DFT results

1. VCl3 [R-3]: TPSS calculated energy gap 0.23 eV [measured: VCl3 (R-3): band gap 2.08 eV (film, 1 layer, 4.3 K, scanning tunnelling spectroscopy)]
2. SrPdSb3 [I4mm]: r²SCAN calculated energy gap 0.00 eV
3. SnPd2Ag3 [C2]: LDA calculated energy gap 0.00 eV
4. C12H16CdN2S8 [C2/m], -1.6% biaxial strain in the (010) plane: HSE06+D3(BJ) calculated energy gap 2.36 eV
5. Sb2AsS2 [C2/m], biaxially strained by +1.5% in the (100) plane: rVV10 calculated energy gap 0.26 eV
6. YAlTa2O8 [I-4]: TPSS calculated energy gap 3.54 eV
7. Cd6S5Te [R3]: evGW0@r2SCAN calculated energy gap 2.02 eV
8. C5H6N2O5 [P-1]: rVV10 calculated energy gap 2.41 eV
9. Mg2Cd5Te7 [R3m], -2.4% strain along [0001], no Poisson relaxation: SCAN calculated energy gap 1.35 eV
10. CrGaF6 [R-3], on the lattice of CrAlF6: HSE06 calculated energy gap 5.37 eV
11. Al2B4N3As3 [Amm2]: rVV10 calculated energy gap 0.37 eV
12. Hf2LaKO6 [Amm2], under an applied pressure of 2.5 GPa: HSE06@PBE calculated energy gap 5.43 eV
13. InCuAuHf [F-43m]: HSE06 calculated energy gap 0.00 eV
14. defect chalcopyrite Ga2MnSe4: PBEsol calculated energy gap 0.60 eV [measured: band gap 2.5 eV (single crystal, 298 K, optical absorption edge)]
15. La2Sn2O7 [Fd-3m], -1.5% uniaxial strain along [110]: GW (G0W0 from r2SCAN) calculated energy gap 4.70 eV [measured: unstrained La2Sn2O7 (pyrochlore, Fd-3m): band gap 4.5 eV]
16. In5LiS4Se4 [P-42m]: GW (G0W0 from HSE06) calculated energy gap 2.51 eV